When zinc-blende CdSe (space group F-43m) is calculated with TASK, the calculated smallest direct gap is 1.934 eV. As measured, it has a band gap of 1.7 eV (zincblende, 300 K).
When ordered AlP0.4Sb0.6 (space group R3m, rhombohedral) is calculated with GGA-PBEsol (remark: without LO-TO splitting), the highest zone-center phonon is 431 cm-1.
We ran rSCAN on Zn2BaAs2 (space group P4/mmm, tetragonal) and found that its volume is 22.6 Å³/atom. Experiment gives Zn2BaAs2 (Pnma) a volume of 23.19 Å³/atom (diffraction).
When ordered Hg0.75Zn0.25Se0.75Te0.25 (space group Pm, monoclinic) is calculated with optPBE-vdW, the calculated band gap is 0.00 eV.
When B4P2AsSb (space group P3m1, trigonal) is calculated with HSE, the volume is 13.6 Å³/atom.
When Fr2K2OBrCl (space group I4mm) is calculated with HSE, the calculated band gap is 2.21 eV.
We ran MS1 on Pd2PtMg (space group P4/mmm, tetragonal) and found that its density of states within about 0.2 eV of the Fermi level is 0.947 states/eV per atom and its mean Fermi velocity is 3.976 10⁵ m/s.
We ran DFT-LDA on Cu5SnSi (space group P4/mmm) and found that its density of states within about 0.2 eV of the Fermi level is 0.267 states/eV per atom.
When wurtzite MgTe (space group P63mc) is calculated with BLYP, the calculated smallest direct gap is 2.275 eV. Experimentally, it has a band gap of 3.49 eV (β, wurtzite, direct).
When PtTaSi (space group Pnma, orthorhombic) is calculated with DFT-LDA, the volume is 14.7 Å³/atom.
We ran OFR2 on Ti4WCu3 (space group P4/mmm) and found that its density of states within about 0.2 eV of the Fermi level is 0.813 states/eV per atom, its spin polarisation near the Fermi level is -0.91 % and its largest spin moment on one atom is 0.693 μB.
When Zn2AgAu (space group Fm-3m, cubic) is calculated with r²SCAN, the calculated band gap is 0.00 eV.
When TiSe2I2 (space group C2/m, monoclinic) is calculated with r2SCAN+D3(BJ), the formation energy is -0.93 eV/atom.
We ran r²SCAN on VMgCa2O4 (space group Cmmm, orthorhombic) (remark: not the ground state; doubtful) and found that its hole mass (harmonic mean over directions) is 4.481 m_e.
We ran HSE on CuCa2O3 (space group Immm, orthorhombic) ([001] axis strained uniaxially by +1%) and found that its lowest optical phonon at the zone centre (negative if imaginary) is 160.3 cm⁻¹.
We ran HSE on Hg4BeSe5 (space group I-4, tetragonal) and found that its formation energy is -0.42 eV/atom.